tetragonal PrMg$_{4}$Zr (P4/nmm); r2SCAN meta-GGA (remark: 4f levels left out); calculated E$_{gap}$: 0.00 eV
layer of the 2H polytype of BP with a thickness of 5 µm and a dopant density of 1·10¹⁷ cm⁻³; VASP (PBE) (remark: an upper limit); log10 of the tunneling current density at breakdown: -20 A/cm²
Sb-doped Ag (0.6% Sb, grain size d = 25 nm, Σ5(310) GBs); VASP (PBEsol) with Borisov's relation; Ag grain-boundary diffusion activation energy at the post-anneal solute coverage: 0.599 eV; solute concentration in the grain interior: 0.148 at%; segregation energy E$_{seg}$: -0.495 eV
orthorhombic CaGa (Cmcm); r²SCAN+rVV10; calculated E$_{gap}$: 0.00 eV
1 µm of AlSb, doped to 1e15 cm⁻³; VASP (PBE) (remark: an upper limit); log10 of the tunneling current density at breakdown: -20 A/cm²
TiS2 (Immm), (013) surface; GGA-PBE; surface formation energy: 0.01 J/m²
H on strained Si(111) (ε = +1%); GGA-PBEsol (remark: counted from the hydrogen-terminated face); change in surface stress: 0.000 N/m
rhombohedral LuScN$_{2}$ (R$\bar{3}$m); r2SCAN meta-GGA; modulus of elasticity in shear: 158 GPa; Young's modulus E: 375 GPa
TmPtP (P-6m2); r2SCAN meta-GGA; mean atomic volume: 18.4 Å³ per atom
KMgP (P4/nmm); a calculation of Eu²⁺'s light (r²SCAN+U ΔSCF and a learned potential's force constants); FWHM of the Eu²⁺ emission band at room temperature: 237 meV
orthorhombic FeCo$_{2}$Sn$_{3}$ (Cmmm); r2SCAN meta-GGA; theoretical density: 8.39 g cm⁻³; E$_{compound}$ − E$_{competing}$ phases: 131 meV/atom; cohesive energy: 3.93 eV per atom; total DOS at the Fermi energy: 0.39 per eV per atom
Si:Ga ([Ga] = 10^19.82 cm⁻³) grown at 1200 °C; VASP (PBEsol with hybrid band edges); log10 of the hole concentration in cm⁻³: 19.82; log10 dopant solubility [cm^-3]: 20.04; supersaturation in energy terms: -0.127 eV